fluorite-type SrCl2 (Fm-3m, cubic), under uniaxial strain of -1.5% in the [111] direction by HSE06@PBE => theoretical smallest direct gap 6.841 eV; vs measured: unstrained SrCl2 (Fm-3m): band gap 7.5 eV (Cl K and L2)
Li2O (Fm-3m), at 9 GPa by rigid-ion Morse (force field) => cell volume per atom 8 Å3/atom; vs measured: Li2O (Fm-3m) at ambient pressure: volume 8.26 Å³/atom (diffraction)
β-LiAl (Fd-3m, cubic), +3% strain along the [111] axis, no transverse cell relaxation by GGA-PBEsol => bulk resistivity × MFP, c direction 24.15 10⁻¹⁶ Ω m², strain energy E_s 4.683 meV atom⁻¹, tension-positive uniaxial stress 3.197 GPa
Be2C (Fm-3m), +1.5% biaxial strain in the (001) plane by HSE06@PBE => theoretical smallest direct gap 4.785 eV
GaAlSb2 (P-4m2), +0.75% biaxial strain in the (001) plane by GGA-PBEsol => strain energy E_s 0.778 meV atom⁻¹, avg. in-plane stress (+ = tension) 0.603 GPa
trigonal HgZnTe2 (P3m1, trigonal) by PET-OMAD-S (machine-learned potential) => cell volume per atom 31 Å3/atom
tetragonal Sc2Co (I4/mcm, tetragonal) by GGA-PBE => cell volume per atom 19 Å3/atom; vs measured: volume 19.04 Å³/atom (diffraction)
cubic Zr3Al (Pm-3m, cubic), 2 GPa by GGA-PBE => DOS near E_F (about ±0.2 eV) 0.735 states/eV per atom, Fermi velocity averaged over the Fermi surface 3.304 10⁵ m/s
tetragonal CaNi2P2 (I4/mmm, tetragonal) by AM05 => DOS near E_F (about ±0.2 eV) 0.423 states/eV per atom
TaNbRu2 (P4/mmm) by GGA-PBEsol => cell volume per atom 16 Å3/atom
CsCl-type LaCd by GGA-PBEsol => lattice parameter a 3.860 Å, density ρ 7.259 g/cm³, ⟨d_NN⟩ 3.342 Å, shortest La–X distance (X in the first shell) 3.342 Å, longest La–X distance (X = first-shell neighbor) 3.342 Å; vs measured: a = 3.904 Å (CsCl type, 298 K)
cubic Y4As3P (Pm-3m, cubic) by PET-OMAD-S (machine-learned potential) => formation enthalpy -1.6 eV atom⁻¹
B2 IrAl (Pm-3m) by r²SCAN => Fermi velocity averaged over the Fermi surface 4.197 10⁵ m/s
rocksalt YS, under uniaxial strain of +1% in the [110] direction by PET-OMat-S (machine-learned potential) (remark: without LO-TO splitting) => maximum zone-center phonon frequency (no LO-TO splitting) 282 1/cm
shandite Ni3Sn2S2, biaxially strained by +0.75% in the (0001) plane by PET-OMat-S (machine-learned potential) => strain energy E_s 0.632 meV atom⁻¹, avg. in-plane stress (+ = tension) 0.791 GPa
Sr3Al2Si2 (Immm) by GGA-PBEsol => cell volume per atom 27 Å3/atom; vs measured: volume 26.64 Å³/atom (diffraction)